DFT results

[r2SCAN] SrSbP (P4/nmm), +2.4% biaxial strain in the (001) plane: lattice constant a = 4.552 Å, lattice constant c = 8.785 Å, density = 4.384 g/cm³, mean distance to the nearest neighbour = 2.645 Å, shortest distance from Sr to its first shell of neighbours = 3.020 Å, longest distance from Sr to its first shell of neighbours = 3.308 Å
[PBE] In6GaAlN8 (Pm), -1.5% biaxial strain in the (001) plane: lattice constant a = 5.934 Å, lattice constant b = 3.425 Å, lattice constant c = 11.45 Å, density = 6.406 g/cm³, mean distance to the nearest neighbour = 2.066 Å, shortest distance from Al to its first shell of neighbours = 1.882 Å
[PBE] spinel FeCr2S4, at 4 GPa: lattice constant a = 9.746 Å, density = 4.134 g/cm³, mean distance to the nearest neighbour = 2.271 Å, shortest distance from S to its first shell of neighbours = 2.232 Å, longest distance from S to its first shell of neighbours = 2.368 Å, change in volume = -4.478 %; vs observed: FeCr2S4 (daubreeite, spinel type, Fd-3m) at ambient pressure: a = 9.966 Å (298 K, X-ray diffraction), density = 3.866 g/cm³ (298 K, X-ray diffraction)
[r2SCAN+D3(BJ)] SnSSe (Cm), -1% biaxial strain in the (001) plane: lattice constant a = 13.66 Å, lattice constant b = 3.707 Å, lattice constant c = 9.002 Å, density = 5.212 g/cm³, mean distance to the nearest neighbour = 2.611 Å, shortest distance from S to its first shell of neighbours = 2.574 Å
[PBEsol] 18R-ZnS, -0.5% uniaxial strain along [0001]: lattice constant a = 3.792 Å, lattice constant c = 55.48 Å, density = 4.215 g/cm³, mean distance to the nearest neighbour = 2.317 Å, shortest distance from Zn to its first shell of neighbours = 2.315 Å, longest distance from Zn to its first shell of neighbours = 2.321 Å; vs observed: unstrained ZnS (15R, R3m): a = 3.82, c = 46.8 Å (hexagonal axes); unstrained ZnS (phase not stated): density = 4.08 g/cm³ (CVD material)
[PBEsol] Sc2InGaO6 (R3), -0.75% biaxial strain in the (0001) plane: lattice constant a = 5.261 Å, lattice constant c = 14.10 Å, density = 5.460 g/cm³, mean distance to the nearest neighbour = 2.010 Å, shortest distance from In to its first shell of neighbours = 2.106 Å, longest distance from In to its first shell of neighbours = 2.257 Å
[PBEsol] Ir4AlGa3 (Im-3m): lattice constant a = 6.021 Å, density = 15.29 g/cm³, mean distance to the nearest neighbour = 2.607 Å
[PBE] CrCoSi6P6 (P21): lattice constant a = 6.028 Å, lattice constant b = 5.822 Å, lattice constant c = 13.06 Å, β of the conventional cell = 90.60 °
[PBEsol] Ge2SiN4 (Cc), -0.5% biaxial strain in the (001) plane: lattice constant a = 6.721 Å, lattice constant b = 9.440 Å, lattice constant c = 5.813 Å, density = 5.056 g/cm³, mean distance to the nearest neighbour = 1.786 Å, shortest distance from Si to its first shell of neighbours = 1.745 Å
[PBE+D3(BJ)] V3ReS4Se4 (P3m1), at 4 GPa: lattice constant a = 3.158 Å, lattice constant c = 23.05 Å, density = 6.532 g/cm³, mean distance to the nearest neighbour = 2.390 Å, mean distance from the V site to its 6 nearest neighbours = 2.387 Å
[PBEsol] alpha-LiBi: lattice constant a = 3.331 Å, lattice constant c = 4.163 Å, density = 7.763 g/cm³, mean distance to the nearest neighbour = 3.143 Å, shortest distance from Li to its first shell of neighbours = 3.143 Å, longest distance from Li to its first shell of neighbours = 3.331 Å; vs observed: a = 3.361, c = 4.247 Å (α, tetragonal), density = 7.43 g/cm³ (tetragonal, X-ray)
[rVV10] PbO-type FeTe: lattice constant a = 3.661 Å, lattice constant c = 6.666 Å, density = 6.820 g/cm³, mean distance to the nearest neighbour = 2.597 Å; vs observed: a = 3.822, c = 6.281 Å (tetragonal, polycrystal, 300 K, XRD Rietveld refinement), density = 6.8 g/cm³ (tetragonal, 298 K)
[PBEsol] rutile GeO2 (P42/mnm): lattice constant a = 4.435 Å, lattice constant c = 2.893 Å, density = 6.106 g/cm³, mean distance to the nearest neighbour = 1.890 Å, shortest distance from O to its first shell of neighbours = 1.890 Å, longest distance from O to its first shell of neighbours = 1.920 Å; vs observed: a = 4.388, c = 2.859 Å (tetragonal, X-ray diffraction), density = 6.239 g/cm³ (tetragonal, 298 K)
[PBEsol] WMoSe3Te, sheet: lattice constant a = 3.322 Å, lattice constant b = 5.747 Å, mean distance to the nearest neighbour = 2.549 Å, height between the outermost atoms = 3.544 Å
[PBEsol] Zr4CAs4 (I4/mmm), -1.2% biaxial strain in the (001) plane: lattice constant a = 4.583 Å, lattice constant c = 21.95 Å, density = 4.872 g/cm³, mean distance to the nearest neighbour = 2.500 Å, shortest distance from As to its first shell of neighbours = 2.604 Å, longest distance from As to its first shell of neighbours = 2.821 Å
[PBEsol] HfNBr, isolated sheet: lattice constant a = 3.544 Å, lattice constant b = 4.115 Å, mean distance to the nearest neighbour = 2.324 Å, height between the outermost atoms = 5.845 Å, shortest distance from N to its first shell of neighbours = 2.125 Å, longest distance from N to its first shell of neighbours = 2.127 Å
[PBEsol] 4H-BaRuO3 (P63/mmc), +1.5% biaxial strain in the (0001) plane: lattice constant a = 5.789 Å, lattice constant c = 9.371 Å, density = 6.995 g/cm³, mean distance to the nearest neighbour = 2.171 Å, shortest distance from O to its first shell of neighbours = 1.992 Å, longest distance from O to its first shell of neighbours = 1.994 Å; vs observed: unstrained BaRuO3 (4H, P63/mmc): a = 5.729, c = 9.5 Å
[PBE] VTaO4 (R-3m): lattice constant a = 3.552 Å, lattice constant c = 16.44 Å, density = 8.204 g/cm³, mean distance to the nearest neighbour = 2.079 Å
[PBE] CdZnGa4O8 (C2/m), -1% biaxial strain in the (001) plane: lattice constant a = 10.31 Å, lattice constant b = 6.089 Å, lattice constant c = 6.007 Å, density = 6.189 g/cm³, mean distance to the nearest neighbour = 1.953 Å, shortest distance from Zn to its first shell of neighbours = 2.091 Å
[PBEsol] CdAlGaTe4 (I-4): lattice constant a = 6.111 Å, lattice constant c = 11.85 Å, density = 5.399 g/cm³, mean distance to the nearest neighbour = 2.661 Å
[PBE+D3(BJ)] ordered Ta0.5Nb0.5S2 (P-3m1), +1.2% uniaxial strain along [1-100]: lattice constant a = 3.352 Å, lattice constant c = 22.97 Å, density = 6.016 g/cm³, mean distance to the nearest neighbour = 2.468 Å, shortest distance from Nb to its first shell of neighbours = 2.468 Å, longest distance from Nb to its first shell of neighbours = 2.474 Å
[PBEsol] BeZnSeTe (P3m1), -3% biaxial strain in the (0001) plane: lattice constant a = 3.838 Å, lattice constant c = 6.677 Å, density = 5.478 g/cm³, mean distance to the nearest neighbour = 2.363 Å, shortest distance from Te to its first shell of neighbours = 2.425 Å, longest distance from Te to its first shell of neighbours = 2.515 Å
[PBE] FeSb3 skutterudite: lattice constant a = 9.183 Å, density = 7.224 g/cm³, mean distance to the nearest neighbour = 2.553 Å, shortest distance from Sb to its first shell of neighbours = 2.553 Å, longest distance from Sb to its first shell of neighbours = 2.553 Å; vs observed: a = 9.212 Å (skutterudite)
[PBEsol] Sr2BiNbO6 (Pmm2), at 12 GPa: lattice constant a = 4.011 Å, lattice constant b = 7.809 Å, lattice constant c = 4.552 Å, density = 6.675 g/cm³, mean distance to the nearest neighbour = 2.064 Å, shortest distance from Sr to its first shell of neighbours = 2.381 Å
[PBEsol] Ba3Ti2SnO9 (Cmmm), +1.5% biaxial strain in the (010) plane: lattice constant a = 5.778 Å, lattice constant b = 16.93 Å, lattice constant c = 4.098 Å, density = 6.382 g/cm³, mean distance to the nearest neighbour = 2.157 Å, shortest distance from Ba to its first shell of neighbours = 2.742 Å
[PBEsol] Ca4Mg7Zn (Amm2), -1% biaxial strain in the (001) plane: lattice constant a = 9.612 Å, lattice constant b = 6.096 Å, lattice constant c = 10.65 Å, density = 2.107 g/cm³, mean distance to the nearest neighbour = 3.120 Å, shortest distance from Zn to its first shell of neighbours = 2.899 Å
[PBEsol] NbAs2 (C2/m), +0.5% uniaxial strain along [100]: lattice constant a = 9.381 Å, lattice constant b = 3.361 Å, lattice constant c = 7.775 Å, density = 7.561 g/cm³, mean distance to the nearest neighbour = 2.602 Å, shortest distance from As to its first shell of neighbours = 2.460 Å; vs observed: NbAs2 (C2/m): a = 9.402, b = 3.395, c = 7.821 Å (powder X-ray diffraction, on the paper's own axes); unstrained NbAs2 (monoclinic, C2/m): density = 7.41 g/cm³
[PBE] PdTaNbS6, isolated sheet, +3% uniaxial strain along a shortest lattice vector: lattice constant a = 3.381 Å, lattice constant b = 18.20 Å, mean distance to the nearest neighbour = 2.419 Å, height between the outermost atoms = 3.633 Å, shortest distance from S to its first shell of neighbours = 2.342 Å, longest distance from S to its first shell of neighbours = 2.616 Å
[PBE+U] Pt4V2Nb2O13 (Imm2): lattice constant a = 5.992 Å, lattice constant b = 9.468 Å, lattice constant c = 12.02 Å
[LDA] TaSbO5 (Pm), -0.8% biaxial strain in the (100) plane: lattice constant a = 3.843 Å, lattice constant b = 3.782 Å, lattice constant c = 6.637 Å, density = 6.771 g/cm³, mean distance to the nearest neighbour = 1.907 Å, shortest distance from Sb to its first shell of neighbours = 1.892 Å
[PBE+D3(BJ)] CdSnO2 (P4mm), at 1.5 GPa (remark: doubtful): lattice constant a = 3.952 Å, lattice constant c = 4.169 Å, shortest distance from Sn to its first shell of neighbours = 2.208 Å, longest distance from Sn to its first shell of neighbours = 2.208 Å
[PBE] Pb2BiTaO6 (P4/mmm): lattice constant a = 4.274 Å, lattice constant c = 8.579 Å, density = 9.540 g/cm³, mean distance to the nearest neighbour = 2.246 Å, shortest distance from Bi to its first shell of neighbours = 2.137 Å, longest distance from Bi to its first shell of neighbours = 2.352 Å